DFT results

Compound & Space group & Case & experiment & Method & Remark & Result \\
\hline
ordered Ti$_{0.25}$Hf$_{0.75}$O$_{2}$ & #12 & - & - & PBE0 & - & theoretical lowest direct bandgap 4.817 eV \\
ZnO & #123 & -1.2% biaxial strain in the (001) plane & unstrained ZnO (P63mc): volume 11.90 Å³/atom (298 K, diffraction) & rVV10 & - & cell volume per atom 14.0 Å³/atom \\
Bi$_{2}$S$_{3}$ & - & 2D slab & - & HSE06@PBE & - & theoretical energy band gap 1.68 eV \\
In$_{2}$Ga$_{4}$P$_{5}$As & #8 & - & - & PET-OMAD-S+D3(BJ) (machine-learned potential) & - & heat of formation -0.25 eV/atom \\
InGa$_{3}$Se$_{2}$S$_{2}$ & #156 & at 3 GPa & - & PBE+D4 & - & m$_{h}$* (harmonic average over directions) 0.265 mₑ \\
L12 Ni$_{3}$Pt & #221 & - & a = 3.65 Å (L1_2) & GGA-PBEsol & - & D$_{calc}$ 13.18 g cm⁻³; mean nearest-neighbour (NN) spacing 2.548 angstrom; lattice parameter a 3.603 angstrom; avg. NN distance at the Ni site (12 neighbors) 2.548 angstrom \\
ordered Zr$_{0.25}$Ti$_{0.75}$Si & #6 & -1% biaxial strain in the (001) plane & - & LDA & - & DOS near E$_{F}$ (about ±0.2 eV) 0.302 states/eV per atom; strain energy 3.257 meV/atom; mean in-plane stress σ$_{∥}$ (positive = tensile) -3.054 GPa \\
B$_{2}$NAs & #115 & -1.5% uniaxial strain along [001] & - & GFN1-xTB (tight binding) & - & strain energy 2.286 meV/atom; axial stress under uniaxial loading (tensile positive) -5.071 GPa \\
Si2C3 & I-4m2 & - & - & GGA-PBEsol & - & m$_{e}$* 0.36 mₑ \\
Ti$_{9}$Nb & #187 & at 10 GPa & - & CHGNet 0.3.0 (machine-learned potential) & - & cell volume per atom 15.9 Å³/atom \\
NbW2Mo3 & C2/m & +1.6% biaxial strain in the (010) plane, other dimensions held & - & r²SCAN & - & DOS near E$_{F}$ (about ±0.2 eV) 0.440 states/eV per atom; strain energy 14.75 meV/atom; mean in-plane stress σ$_{∥}$ (positive = tensile) 9.114 GPa \\
WMo$_{3}$Se$_{3}$S$_{3}$Te$_{2}$ & #6 & +1.5% biaxial strain in the (001) plane & - & PBE+D3(BJ) & - & lattice parameter a 5.735 angstrom; b lattice parameter 3.332 angstrom; c-axis lattice parameter 12.83 angstrom; D$_{calc}$ 7.178 g cm⁻³; mean nearest-neighbour (NN) spacing 2.493 angstrom; minimum first-shell distance around Mo 2.411 angstrom \\
MgMnTe$_{2}$ & #8 & - & - & MACE-MPA-0 (machine-learned potential) & - & cell volume per atom 33.9 Å³/atom \\
PbMgSSe & P3m1 & - & - & GGA-PBEsol & - & theoretical energy band gap 1.06 eV \\
Mg$_{2}$PI & #160 & - & - & PET-OMat-S+D3(BJ) (machine-learned potential) & - & elastic constant C$_{44}$ 4.19 GPa; VRH Poisson's ratio 0.352 \\
SrH$_{2}$GeO$_{4}$ & #122 & - & - & vdW-DF-cx & - & m$_{e}$* 0.42 mₑ \\
C16 Zr$_{2}$Fe & - & +1.5% uniaxial strain along [100] & unstrained Zr2Fe (I4/mcm): band gap 0 eV (a metal, no gap) & GGA-PBEsol & - & theoretical energy band gap 0.00 eV \\
PbSn$_{4}$Te$_{5}$ & #139 & - & - & optB86b-vdW & - & heat of formation -0.34 eV/atom \\
Pb6S5Se & C2/m & -3% biaxial strain in the (100) plane & - & GGA-PBEsol & - & strain energy 17.46 meV/atom; mean in-plane stress σ$_{∥}$ (positive = tensile) -3.687 GPa \\
CdPSe$_{3}$ & #148 & -2% biaxial strain in the (0001) plane & - & PET-OMAD-S+D3(BJ) (machine-learned potential) & - & strain energy 5.816 meV/atom; mean in-plane stress σ$_{∥}$ (positive = tensile) -2.135 GPa \\
PbO & - & 2D slab, +2% uniaxial strain along a shortest lattice vector & - & LAK & doubtful: the cell isn't fully relaxed & conduction band minimum below the vacuum level 1.79 eV \\
Bi$_{5}$Sb$_{3}$Se$_{12}$ & #6 & - & - & r2SCAN+rVV10 & doubtful: it includes the strain energy of another functional's geometry & heat of formation -0.37 eV/atom \\
GeSi7 & Pmm2 & +4.5% shear strain between [100] and [010] & - & Tersoff (force field) & without LO-TO splitting & ω$_{max}$(Γ) 533 cm⁻¹ \\
CdTeMoO6 & P-421m & -1.5% biaxial strain in the (001) plane & unstrained CdTeMoO6 (tetragonal, P-421m): band gap 3.59 eV & HSE06@PBE & - & theoretical lowest direct bandgap 4.630 eV \\
Zn$_{2}$GaAl$_{3}$O$_{8}$ & #166 & - & - & MACE-MPA-0 (machine-learned potential) & - & cell volume per atom 10.0 Å³/atom \\
InGaAlP3 & P3m1 & - & - & GFN1-xTB (tight binding) & without LO-TO splitting & ω$_{max}$(Γ) 388 cm⁻¹ \\
cubic SrRuO3 & Pm-3m & - & SrRuO3 (perovskite, Pnma): ordered moment 1.4 μB (for Ru, neutron diffraction) & PW91 & not the ground state & DOS near E$_{F}$ (about ±0.2 eV) 0.448 states/eV per atom; spin polarisation of the electronic states near the Fermi level -3.27 %; largest atomic spin magnetic moment 1.266 Bohr magnetons \\
Heusler Ni$_{2}$MnSn & - & - & volume 13.91 Å³/atom (diffraction) & SevenNet-0 (machine-learned potential) & - & cell volume per atom 13.8 Å³/atom \\
Ti$_{3}$MoRuCo & #99 & +1% biaxial strain in the (001) plane, other dimensions held & - & RPBE & - & DOS near E$_{F}$ (about ±0.2 eV) 0.767 states/eV per atom; spin polarisation of the electronic states near the Fermi level -1.83 %; largest atomic spin magnetic moment 0.686 Bohr magnetons \\
CuGaCl$_{4}$ & #10 & - & - & PET-OMAD-S+D3(BJ) (machine-learned potential) & without LO-TO splitting & ω$_{max}$(Γ) 308 cm⁻¹ \\
NiCu$_{3}$ & #221 & - & - & GGA-PBEsol & - & D$_{calc}$ 9.382 g cm⁻³; mean nearest-neighbour (NN) spacing 2.499 angstrom; lattice parameter a 3.534 angstrom; avg. NN distance at the Ni site (12 neighbors) 2.499 angstrom \\
orthorhombic CCr$_{2}$MoN$_{2}$ & Amm2, No. 38 & under 2 GPa & - & GGA-PBEsol & - & electronic density of states at the Fermi level N(E$_{F}$) 0.570 states/eV per atom \\